Calculated properties

Ru2CoCuAl4 (P4mm) by LDA+SOC -> total magnetic moment per atom 0.00 μ_B/atom
UPTe (I4/mmm) by rVV10 -> total magnetic moment per atom 0.52 μ_B/atom [expt.: saturation moment per atom 0.4567 μB (5 K, spontaneous moment from easy-axis magnetisation)]